PBEsol predicts that Zn2HgCdS4 (P3m1) (+2% biaxial strain in the (10-10) plane) (remark: without LO-TO splitting) has an ω_max(Γ) of 321 cm-1.
GW (G0W0 from PBE) gives tetragonal lead titanate a calculated Eg (direct) of 3.900 eV.
r²SCAN predicts that antiperovskite AlTi3N (+1.5% biaxial strain in the (001) plane, other dimensions held) has a calculated bandgap energy of 0.00 eV.
PET-OMat-S+D3(BJ) (machine-learned potential) predicts that GaInS2 (R3m) (remark: without LO-TO splitting) has an ω_max(Γ) of 319 cm-1.
PBEsol gives rutile VO2 (P42/mnm) a unit-cell edge length a of 4.540 angstrom, a c-axis length of 2.807 angstrom, a mass density of 4.762 g/cm^3, a ⟨dNN⟩ of 1.907 angstrom, a minimum first-shell distance around O of 1.907 angstrom and a maximum distance from O to its first-shell neighbors of 1.919 angstrom. When it is measured, a = 4.53, c = 2.869 Å (rutile, high-temperature tetragonal phase) and the density is 4.65 g/cm³ (tetragonal, theoretical density).
PBEsol gives HfTiSr2O6 (I4/m) (remark: doubtful: it includes the strain energy of another functional's geometry) a formation energy from the elements of -3.37 eV/atom.
WC predicts that Li2CdSiS4 (I-4) has a calculated bandgap energy of 2.97 eV. In the lab, Li2CdSiS4 (Pmn21) shows a band gap of 3.76 eV.
r²SCAN predicts that CdSnO3 (cadmium metastannate) (C2/m) (-2% biaxial strain in the (001) plane) has a calculated Eg (direct) of 1.136 eV. Experiment gives unstrained CdSnO3 (Pnma) an optical gap of 3.0 eV (at an unstated temperature).
PBEsol+D3(BJ) predicts that InGaAl2O6 (R32) (R32 order with 0% unlike pairs) (remark: doubtful: it includes the strain energy of another functional's geometry) has a formation energy from the elements of -2.45 eV/atom.
PBEsol predicts that CdMnS2 (Cm) (-0.8% uniaxial strain along [010]) has a magnetization M of 0.00 μ_B/atom.
PBEsol predicts that GaP (gallium phosphide) (R-3m) (+1% biaxial strain in the (11-20) plane, other dimensions held) (remark: doubtful) has a low-frequency dielectric constant of 14.1. When unstrained GaP (zincblende, F-43m) is measured, the static permittivity is 11.1 (300 K).
PBEsol gives TiGeSiN4 (Pm) an average distance from the Ti site to its 4 nearest neighbors of 1.873 angstrom.